Calculated properties

formula; space group; system; expt.; method; remark; calculated band gap [eV]
CdP2; Pna21; -1.2% biaxial strain in the (001) plane; unstrained CdP2 (phase not stated): band gap = 2.02 eV; HSE06 hybrid DFT; -; 2.11
Ba4Mg4CuAg3; I4mm; -; -; r2SCAN meta-GGA; -; 0.00
In1 Mo1 Ti2; P4/mmm, no. 123; -; -; vdW-DF3-opt2; -; 0.00
orthorhombic iron diselenide; -; at a pressure of 8 GPa; FeSe2 (orthorhombic, Pnnm) at ambient pressure: band gap = 1.0 eV; HSE06 hybrid DFT; doubtful: the k-points may have missed a band edge, or a crossing of bands; 1.64
dinickel germanide; P6_3/mmc, no. 194; -; -; DFT-LDA; -; 0.00
silver aluminium selenide; P3m1, no. 156; under uniaxial strain of -1.5% in the [1-100] direction; unstrained AgAlSe2 (I-42d): band gap = 2.55 eV; HSE06 hybrid DFT; -; 1.83
Cl1 Cs1 H1 O1 Rb1; P1, no. 1; -; -; SCAN0; -; 5.78
Ba1 Sr3 Zn2; P4mm, no. 99; under uniaxial strain of +1% in the [001] direction; -; r2SCAN meta-GGA; -; 0.00
Al2 Ba1 Ca1 In2 Te8; P422, no. 89; -; -; HSE06 hybrid DFT; -; 1.48
Nb2 Ni1; I4/mcm, no. 140; +2.4% equibiaxial strain in (100), other strain components zero; -; vdW-DF3-opt2; -; 0.00
Ag1 Cd2 Cl2 F4 Tl1; I4mm, no. 107; at a pressure of 1 GPa; -; DFT-LDA; -; 0.94
Cl1 Eu1 F1; P4/nmm, no. 129; -; -; mBEEF; -; 1.49
Cd1 Cs2 Te2; Ibam, no. 72; at the lattice parameters of Fr2CdTe2; -; TPSSh; -; 2.71
Bi1 Na1 O6 Ti2; R3, no. 146; -; Bi0.5Na0.5TiO3 (rhombohedral perovskite, R3c): band gap = 3.07 eV (powder, UV-vis absorption); HSE06 hybrid DFT; -; 4.16
In1 O2 Rb1; R-3m, no. 166; under uniaxial strain of +3% in the [0001] direction; -; GGA-PBEsol; -; 2.11
Al1 Ga1 In3 P5; Cm, no. 8; at a pressure of 6 GPa; -; HSE06 hybrid DFT; -; 2.05
NbWV4; F-43m; -; -; TPSS; -; 0.00
F1 Sc1 Se1; C2/m, no. 12; (001) in-plane biaxial strain of +1.5%; -; evGW@r2SCAN; -; 4.15
Pb1 S2 Sr1; R-3m, no. 166; -; -; GGA-PBEsol; -; 1.65
Ge1 Na2 Pb1 Te4; I-42m, no. 121; -; -; r2SCAN meta-GGA; -; 0.59
MgHN; Ama2; -; -; AM05; -; 2.56
MgZnO2; P4/nmm; -3% biaxial strain in the (001) plane; MgZnO2 (alloy, P63mc): band gap = 4.5 eV (film); HSE06 hybrid DFT; -; 3.73
gallium niobate; Cmcm, no. 63; at the lattice parameters of LuNbO4; -; GGA-PBEsol; -; 2.92
Al2 La2 O2 S1 Se3; Pmc2_1, no. 26; -; -; HSE06 hybrid DFT; -; 2.50